Computed values

threefold-coordinated F next to Ti in HfO<sub>2</sub> at Δμ(O) = −4 eV
functional: VASP (HSE06 single points, Freysoldt)
remark: Fermi level 2 eV below the conduction edge
formation energy: -1.18 eV

F7 In1 Pb1 [No. 2]
functional: r2SCAN+rVV10
holes' distance to the next band at their edge: 0.14 eV
electrons' least distance to the next band, among the states near their edge: 1.79 eV
holes' least distance to the next band, among the states near their edge: 0.04 eV
distance from the electrons' edge to the other spin's: 0.00 eV
distance from the holes' edge to the other spin's: 0.00 eV

Si: silicon with 1 B and 1 H added, and 3 Si removed, structure 9c27ce
functional: our DFT code (PBEsol)
energy from the start: -1.61 eV

H2 O6 P2 Ti1 [No. 147]
functional: r2SCAN+rVV10
volume: 11.4 Å³ per atom

Gd1 Pt2 Sn1 [No. 194]
functional: r2SCAN meta-GGA
energy of formation: -1.03 eV per atom

Ba3Sb2O3 [P63mc], interstitial H
functional: the study of a defect (r2SCAN, against HSE06's band edges)
defect's formation energy in mid-gap, under the growth that favours it: 1.44 eV

Bi1 F6 K1 Pb1 [No. 174]
functional: r2SCANh
calculated band gap: 5.77 eV

NiCuAl3 [P3m1]
functional: r2SCAN meta-GGA
mean surface energy of the equilibrium shape: 1.59 J/m²
share of the equilibrium shape on its main form of face: 33 %
flatness of the equilibrium shape: 1
elongation of the equilibrium shape: 1.13
formation energy of a 5 nm particle: -0.277 eV per atom

Al2 S4 Zn1 [No. 1]
functional: r2SCAN meta-GGA
volume: 20.9 Å³ per atom
experiment: Al2 S4 Zn1 (Fd-3m): volume 17.88 Å³/atom (diffraction)

Sr2Ti2As2H3 [I4/mmm]
functional: r2SCAN+rVV10
net moment: 0.00 μB per atom

Al3 B1 O6 [No. 8]
functional: r2SCAN meta-GGA
energy of formation: -3.12 eV per atom

NaZr4Se5 [P63/mmc]
functional: r2SCAN meta-GGA
largest atomic moment: 0.10 μB
magnetisation: 0.03 T
size of the spin polarisation at Fermi level: 51 %
lead of parallel spins over the best other order: 1 meV per magnetic atom

ZnO [P42/mnm]
functional: HSE06 hybrid DFT
calculated band gap: 2.56 eV
experiment: ZnO (wurtzite, P63mc): band gap 3.2 eV

hexagonal Ce<sub>2</sub>O<sub>3</sub>
functional: r2SCAN meta-GGA
energy of formation: -3.63 eV per atom
experiment: formation enthalpy -1796.2 kJ/mol (298 K)

ordered Zr<sub>0.5</sub>Ti<sub>0.5</sub>Pd [No. 59]
functional: r2SCAN meta-GGA
density: 8.35 g/cm³
energy above competing phases: 75 meV/atom
cohesive energy: 5.21 eV/atom
states at Fermi level: 0.53 per eV per atom

(001)-oriented Ag1 Ca2 Pd2 surface [No. 71]
functional: r2SCAN meta-GGA
surface energy: 0.90 J/m²